Calculated properties

[HSEsol] α-vanadium pentoxide (space group Pmmn), ultrathin sheet, 1 layer: calculated minimum direct energy gap = 3.926 eV [measured: bulk V2O5 (Pmmn): smallest direct gap = 2.3 eV (powder, diffuse reflectance)]
[MACE-MPA-0+D3(BJ) (machine-learned potential)] (001) cristobalite-type germanium dioxide surface (space group P4₁2₁2), 14.4 Å film: surface energy γ = 1.50 J m-2
[DFT (PBE)] HfZrO4 (space group I41/a): V/N = 11.4 Å³/atom
[DFT (PBE)] (010) Ni₂AuAg surface (space group C2/m), 5.5 Å film: work function Φ = 4.53 eV
[DFT (PBEsol)] VNiSi (space group F4̄3m): V/N = 13.3 Å³/atom
[DFT (PBEsol)] (110) CsCl-type MgLi surface, 9.7 Å film: surface energy γ = 0.71 J m-2
[WC] WAlN2 (space group P3m1), Co substituting for Al, 25% Co: density of electronic states g(E) within roughly 0.4 eV on either side of the Fermi level = 0.487 states/eV per atom
[HSE06@PBE] HfZrW₂N₄O₄ (space group P1): calculated bandgap energy = 1.98 eV
[DFT (PBE)] Ge2Si3C3Sn2 (space group P3m1), P substituting for C (site 1 of 3), 1 in 9: density of electronic states g(E) within roughly 0.4 eV on either side of the Fermi level = 0.124 states/eV per atom
[DFT-LDA] (112̄0) PbSnSSe surface (space group R3m), 6.4 Å film: IP = 4.80 eV
[PW91] (0001) hcp germanium surface (space group P6₃/mmc), 12.5 Å film: density of electronic states g(E) within roughly 0.2 eV on either side of the Fermi level = 0.533 states/eV per atom
[DFT (PBEsol)] (112̄0) ordered In₀.₅Ga₀.₅Sb surface (space group P3m1), 4.5 Å film: IP = 5.07 eV
[r2SCAN+D4] Bi₂Sb₂Te₃S₃ (space group Cm): calculated bandgap energy = 0.16 eV
[PET-OMat-S+D3(BJ) (machine-learned potential)] NiClI (space group R3m), sheet, 3 layers: energy of cleavage = 0.36 J m-2
[DFT (PBEsol)] rock-salt cadmium sulfide (space group Fm3̄m): lattice constant a = 5.391 angstrom, ρ_calc = 6.125 g/cm3, average nearest-neighbor distance = 2.696 angstrom, separation of the closest pair of atoms = 2.696 angstrom [measured: a = 5.464 Å (powder); CdS (greenockite, P63mc): density = 4.8 g/cm³ (specific gravity of mineral)]
[HSE06@PBE] ZrSn₃S₈ (space group P2/m), ultrathin sheet, 2 layers: calculated minimum direct energy gap = 2.107 eV
[DFT-LDA] Al₃InGa₂P₂Sb₄ (space group C2): heat of formation = -0.24 eV per atom
[PET-MAD-S 1.6 (machine-learned potential)] Y₃Th (space group Pm3̄m): heat of formation = 0.04 eV per atom
[DFT (PBEsol)] beryllium selenide (space group P6₃mc), Bi_{Se}, under -3% of biaxial strain in the (0001) plane, 1 in 18 (remark: doubtful: the moment doesn't fit the electron count, so bands are partly filled on this k-mesh): net spin magnetisation per cell = 0.553 μ_B, largest atomic spin magnetic moment = 0.146 μ_B
[TPSS] Ni₂Al₅ (space group C2/m), neutral Al_{Ni}, 28-atom cell, Ni-rich (remark: doubtful: it includes the strain energy of another functional's geometry): E_form = 2.14 eV
[DFT (PBEsol)] AlB2-type VB2 (space group P6/mmm), (11-20) surface, 9.0 Å film: work function Φ = 5.28 eV [measured: VB2 (P6/mmm): work function = 3.95 eV (Richardson work function, thermionic emission)]
[MACE-MPA-0 (machine-learned potential)] Ba₃B₆SnGeO₁₆ (space group P1): V/N = 12.8 Å³/atom
[PBE+D3(BJ)] In₃Se₂S (space group Cm), ultrathin sheet, 1 layer: IP = 6.09 eV
[DFT (PBE)] zinc-blende GaAs (space group F-43m), (110) surface, 10.2 Å film: IP = 4.94 eV [measured: ionisation energy = 5.4 eV (single crystal, (110) face, cleaved surface, photoelectric yield spectra)]